First-principles data

We ran r²SCAN on a (010)-oriented surface of In<sub>2</sub>CuCa (No. 63) (film 10.6 angstroms in thickness) and found that its density of states N(E) averaged over approximately E<sub>F</sub> ± 0.2 eV is 0.347 states/eV per atom. When a (010)-oriented surface of CdCa<sub>2</sub>Sb<sub>2</sub> (No. 62) (film 4.6 angstroms in thickness) is calculated with GGA-PBEsol, the valence band maximum below the vacuum level is 4.13 eV. When the (010) surface of K2HOCl (P21/m) (8.3 Å film) is calculated with HSE, the valence band maximum below the vacuum level is 5.90 eV. When AlIn<sub>2</sub>Sc<sub>3</sub> (No. 123) is calculated with rVV10, the density of states N(E) averaged over approximately E<sub>F</sub> ± 0.4 eV is 0.849 states/eV per atom. We ran HSE on a (110)-oriented surface of MoZr<sub>2</sub>Mg (No. 123) (film 7.2 angstroms in thickness) (remark: doubtful: it includes the strain energy of another functional's geometry) and found that its E<sub>surf</sub> is 1.80 J/m^2. We ran WC on a (110)-oriented surface of ZnCu<sub>2</sub>Zr (No. 225) (film 8.7 angstroms in thickness) and found that its density of states N(E) averaged over approximately E<sub>F</sub> ± 0.2 eV is 0.462 states/eV per atom. When WMo2Cr (F-43m) is calculated with MACE-MPA-0 (machine-learned potential), the cell volume per atom is 14.8 A^3/atom. We ran r²SCAN on a neutral vacant titanium site (site 2 of 3) in Ni<sub>2</sub>Ti<sub>4</sub>P<sub>3</sub> (No. 38) (calculated in a cell of 36 atoms) and found that its density of states N(E) averaged over approximately E<sub>F</sub> ± 0.4 eV is 0.609 states/eV per atom. When NiFe<sub>3</sub>Co<sub>4</sub> (No. 115) is calculated with HSE, the calculated band gap is 0.00 eV. We ran r²SCAN+SOC on neutral zinc on the palladium site (next to 2 Hf, 4 Pd and 6 Zn) in Zn<sub>5</sub>Pd<sub>6</sub>Hf (No. 65) (36-atom supercell, referenced to the pure elements) (remark: doubtful: it includes the strain energy of another functional's geometry) and found that its defect formation enthalpy ΔH<sub>f</sub> is 1.50 eV. When a neutral vacant lithium site (site 2 of 2) in MgLi<sub>2</sub>GeTe<sub>4</sub> (No. 82) (32-atom supercell, referenced to the pure elements) is calculated with HSE (remark: doubtful: it includes the strain energy of another functional's geometry), the defect formation enthalpy ΔH<sub>f</sub> is 3.07 eV. When a neutral vacant vanadium site in VTi<sub>2</sub>Hf<sub>2</sub>N<sub>5</sub> (No. 166) (calculated in a cell of 40 atoms) is calculated with r²SCAN+SOC, the density of states N(E) averaged over approximately E<sub>F</sub> ± 0.4 eV is 0.414 states/eV per atom. When a (010)-oriented surface of KCl<sub>2</sub> (No. 12) (film 8.7 angstroms in thickness) is calculated with PBEsol+D3(BJ), the valence band maximum below the vacuum level is 5.96 eV. When a (101)-oriented surface of CuAu<sub>4</sub> (No. 139) (film 11.3 angstroms in thickness) is calculated with rev-vdW-DF2, the density of states N(E) averaged over approximately E<sub>F</sub> ± 0.2 eV is 0.302 states/eV per atom. When BeTlSbCl6 (P3) is calculated with rev-vdW-DF2, the electron effective mass m* is 1.69 mₑ. When ordered BaMg<sub>2</sub>In<sub>1.5</sub>Ga<sub>0.5</sub> (No. 21) is calculated with r²SCAN, the a-axis lattice constant is 6.886 angstrom, the lattice constant b is 6.907 angstrom and the lattice constant c is 12.25 angstrom. When neutral gallium on the arsenic site (site 1 of 2) in Ga<sub>6</sub>NP<sub>3</sub>As<sub>2</sub> (No. 6) (24-atom supercell, referenced to the pure elements) is calculated with PET-OMAD-S (machine-learned potential), the defect formation enthalpy ΔH<sub>f</sub> is 1.84 eV. We ran HSE12s on HfZrTaS6 (P312) and found that its density of states N(E) averaged over approximately E<sub>F</sub> ± 0.2 eV is 0.348 states/eV per atom. When a (110)-oriented surface of RhTa<sub>5</sub> (No. 123) (film 9.2 angstroms in thickness) is calculated with GGA-PBEsol, the density of states N(E) averaged over approximately E<sub>F</sub> ± 0.2 eV is 1.017 states/eV per atom. We ran r²SCAN+rVV10 on a (010)-oriented surface of InTl<sub>4</sub>I<sub>5</sub> (No. 71) (film 13.7 angstroms in thickness) and found that its valence band maximum below the vacuum level is 5.06 eV. We ran HSE on a (110) slab of RhMnZr<sub>2</sub> (roughly 11 Å in thickness, outermost Mn sites occupied by Ni) and found that its work function is 3.98 eV. We ran optB86b-vdW on a two-dimensional structure of indium monotelluride (InTe) (No. 166) (1-layer slab) and found that its calculated smallest valence-to-conduction band gap at the same k-point is 1.397 eV. Experimentally, InTe (P63/mmc) has a band gap of 2.1 eV (film, 1 layer, scanning tunnelling spectroscopy). When a (110)-oriented surface of CoTi<sub>4</sub>Zr (No. 123) (film 8.4 angstroms in thickness) is calculated with r²SCAN (remark: doubtful), the net magnetic moment μ is 0.01 μ_B/atom. We ran LDA on a (101)-oriented surface of Ga<sub>2</sub>Mo<sub>2</sub>Ti (No. 127) (film 9.1 angstroms in thickness) (remark: doubtful: it includes the strain energy of another functional's geometry) and found that its E<sub>surf</sub> is 2.51 J/m^2. When Ga<sub>6</sub>PAs<sub>2</sub>Sb<sub>3</sub> (No. 1) is calculated with r²SCAN, the calculated energy of the lowest unoccupied state relative to the highest occupied state is 0.000 eV. When a neutral B vacancy in Ag2SbBS4 (Pmn21) (32-atom cell, from the pure elements) is calculated with GAM (remark: doubtful: it includes the strain energy of another functional's geometry), the defect formation enthalpy ΔH<sub>f</sub> is 1.46 eV. When CoNiCu2 (R3m) is calculated with PET-OMat-S (machine-learned potential), the modulus of rigidity (Hill average) is 68.20 GPa, the Hill-averaged Young's modulus is 180.2 GPa, the elastic constant C<sub>11</sub> is 290.8 GPa, the elastic constant C<sub>12</sub> is 122.8 GPa, the elastic constant C<sub>13</sub> is 96.54 GPa and the elastic constant C<sub>33</sub> is 298.0 GPa. When Cu<sub>2</sub>SiSe<sub>3</sub> (No. 44) is calculated with LDA, the density of states N(E) averaged over approximately E<sub>F</sub> ± 0.2 eV is 0.107 states/eV per atom. We ran GGA-PBEsol on Sn<sub>3</sub>Hf<sub>5</sub>B<sub>4</sub>N<sub>4</sub> (No. 8) and found that its calculated band gap is 0.00 eV. We ran vdW-DF on a (110)-oriented surface of Ni<sub>8</sub>Ir<sub>2</sub>Fe (No. 12) (film 6.8 angstroms in thickness) and found that its density of states N(E) averaged over approximately E<sub>F</sub> ± 0.2 eV is 1.487 states/eV per atom, its spin polarisation of the electronic states near the Fermi level is -29.59 % and its largest atomic spin magnetic moment is 2.874 μ_B. When a neutral interstitial oxygen atom in Zn<sub>6</sub>CdSe<sub>7</sub> (No. 160) (42-atom supercell, referenced to the pure elements) is calculated with MS1 (remark: doubtful: it includes the strain energy of another functional's geometry), the defect formation enthalpy ΔH<sub>f</sub> is 0.01 eV. When an indium substitutional on bismuth in BiPt<sub>2</sub>Te<sub>3</sub> (No. 164) (substituted fraction x = 1/6) is calculated with HSE, the substitution energy is -0.38 eV.